ordered In0.4Ga0.6P0.4As0.6 (Imm2) (+1% (001) biaxial strain) was studied in r2SCAN, where its V/N equals 24.1 Å³/atom. tetragonal PbTiO3 (P4mm) (-1% uniaxial strain along [100]) was studied in PBEsol, where its V/N equals 12.8 Å³/atom. Experimentally, unstrained PbTiO3 (P4mm) has a volume of 12.66 Å³/atom (90 K, diffraction).